First-principles data

When B2 CoGa (biaxial ε∥ = -4.5%, (001) plane) is calculated with LAK, the atomic volume is 11.7 Å³/atom. When unstrained CoGa (Pm-3m) is measured, the volume is 11.98 Å³/atom (diffraction).

When BaAl₂SnO₆ [R32] is calculated with DFT-PBEsol (remark: doubtful), the mean distance d_avg of the 3 nearest atoms from the Sn site is 2.060 Å.

We ran r2SCAN+rVV10 on MoTiN₂ [P4/mmm] and found that its mean Fermi velocity ⟨vF⟩ is 5.614 10⁵ m/s.

We ran MACE-MPA-0 (machine-learned potential) on VSiC₂ [P3m1] and found that its lowest zone-center optical phonon frequency (negative if imaginary) is 181.1 cm⁻¹.

We ran GFN1-xTB (tight binding) on ordered Ge₀.₇₅Si₀.₂₅ [P-3m1] (biaxial ε∥ = +1%, (11-20) plane) and found that its lowest zone-center optical phonon frequency (negative if imaginary) is 44.05 cm⁻¹.

When hexagonal close-packed iridium is calculated with optB88-vdW, the calculated energy gap is 0.00 eV. As measured, Ir (fcc, Fm-3m) has a band gap of 0 eV (a metal, no gap).

When Ba2SrTi3O9 [Cmmm] is calculated with DFT-PBEsol, the formation enthalpy is -3.20 eV atom⁻¹.

When Hf2ZrSnO8 [P1] (+1.6% uniaxial strain along [001]) is calculated with DFT-PBEsol, the maximum distance from Zr to its first-shell neighbors is 2.339 Å and the average strain perpendicular to the loading direction is -0.441 %.

We ran DFT (LDA) on ZrTa₂SnS₈ [P2] (remark: doubtful: it includes the strain energy of another functional's geometry) and found that its formation enthalpy is -1.10 eV atom⁻¹.

We ran PW91 on HfMoN₂ [P-3m1] (remark: doubtful) and found that its mean Fermi velocity ⟨vF⟩ is 3.433 10⁵ m/s.

We ran DFT-PBE on Ag [Fm-3m] and found that its atomic volume is 17.8 Å³/atom. Experimentally, it has a volume of 17.06 Å³/atom (diffraction).

We ran MACE-MPA-0 (machine-learned potential) on zirconium(IV) silicate (ZrSiO₄) [Pmc2₁] and found that its formation enthalpy is -2.92 eV atom⁻¹. Measurements on ZrSiO4 (phase not stated) find a formation enthalpy of -2033.4 kJ/mol (298 K).

When Al2SeS [P-6m2] (on the lattice of Ga2SeS) is calculated with PBE0@PBE, the calculated energy gap is 2.44 eV.

When beta-tritin tetranitride is calculated with DFT (LDA) (remark: doubtful: the gap is so narrow that the bands may be inverted), the harmonic mean of the directional hole effective masses is 3.824 m₀.

When CaMgCuS₃ [P-62m] is calculated with WC (remark: doubtful: it includes the strain energy of another functional's geometry), the ΔE relative to the P-6 configuration is 6.138 meV atom⁻¹.

When InGaO₃ II (lattice fixed to that of LuGaO₃) is calculated with LAK, the harmonic mean of the directional hole effective masses is 1.553 m₀.